First-principles data

According to r2SCAN, rhombohedral Pb3K4O8 in R-3m has a volume of 17.8 Å³ per atom.
At the r2SCAN level, ScMg2Zn3 in P-3m1 shows a volume of 17.5 Å³ per atom.
At the r2SCAN level, rhombohedral TlCO3 in R-3 shows a volume of 14.7 Å³ per atom.
At the r2SCAN level, tetragonal In2ZnAg9 in P4/mmm shows a volume of 17.7 Å³ per atom.
At the r2SCAN level, tetragonal Ir4CrTi5 in P4/mmm shows a volume of 14.7 Å³ per atom.
According to r2SCAN, tetragonal Ir4VY2Ge3 in P-4m2 has a volume of 17.6 Å³ per atom.
According to r2SCAN, orthorhombic CuPt2Pd in Imma has a volume of 14.4 Å³ per atom.
According to r2SCAN+U, Na2PuO3 in C2/c has a volume of 14.0 Å³ per atom.
At the r2SCAN level, orthorhombic CuCa2Si3 in Fmmm shows a volume of 20.2 Å³ per atom.
According to r2SCAN+rVV10, monoclinic C12H8O2S in P2_1 has a volume of 10.4 Å³ per atom. Measurements on it find a volume of 11.09 Å³/atom (123 K, diffraction).
At the r2SCAN level, orthorhombic GaSr2Si3 in Fmmm shows a volume of 23.1 Å³ per atom.
According to r2SCAN+rVV10, triclinic C10H12F6FeN4O6S2 in P-1 has a volume of 11.2 Å³ per atom. Measurements on it find a volume of 12.27 Å³/atom (173 K, diffraction).
According to r2SCAN, cubic CuPdCa2 in Fm-3m has a volume of 21.8 Å³ per atom.
According to r2SCAN, BaCaZr2O6 in Cmmm has a volume of 14.2 Å³ per atom.
According to r2SCAN, tetragonal Cu2SrP2 in P4/nmm has a volume of 16.8 Å³ per atom.
According to r2SCAN, orthorhombic Ga4Co3Y2 in Fmmm has a volume of 16.7 Å³ per atom.
According to r2SCAN, tetragonal Pd3SrSi in P4/nmm has a volume of 18.9 Å³ per atom.
At the r2SCAN+U level, monoclinic VHfSi2O7 in C2 shows a volume of 11.7 Å³ per atom.
According to r2SCAN, Li7MnN4 in P42/nmc has a volume of 8.9 Å³ per atom. Measurements on Li7MnN4 (P-43n) find a volume of 9.10 Å³/atom (293 K, diffraction).
At the r2SCAN level, tetragonal Zn4Pt3PdLa2 in P-4m2 shows a volume of 19.2 Å³ per atom.
At the r2SCAN+rVV10 level, tetragonal Ba4NTe2 in I4/mmm shows a volume of 36.4 Å³ per atom.
At the r2SCAN level, orthorhombic PdEuSb in Pnma shows a volume of 23.8 Å³ per atom.
According to r2SCAN, La2MgAu3Ge4 in P-4m2 has a volume of 21.3 Å³ per atom.
According to r2SCAN, monoclinic RuLa2Ca in C2/m has a volume of 32.3 Å³ per atom.
At the r2SCAN+rVV10 level, monoclinic InScMnTe3 in P2_1/m shows a volume of 30.6 Å³ per atom.
According to r2SCAN, monoclinic SnIn10S14 in Pm has a volume of 23.8 Å³ per atom.
At the r2SCAN level, orthorhombic Zn9Co2Sc3 in Immm shows a volume of 15.4 Å³ per atom.
At the r2SCAN level, orthorhombic AuMg4Ba in Pmma shows a volume of 27.2 Å³ per atom.
According to r2SCAN+rVV10, tetragonal In2FeTe4 in I-42m has a volume of 33.7 Å³ per atom.
According to r2SCAN+U, trigonal CeBaTlBr6 in P-31c has a volume of 42.0 Å³ per atom.
At the r2SCAN level, monoclinic Ga3Pd9Ca2 in C2/c shows a volume of 16.6 Å³ per atom.
At the r2SCAN+U level, rhombohedral NpNaI6 in R-3 shows a volume of 43.5 Å³ per atom.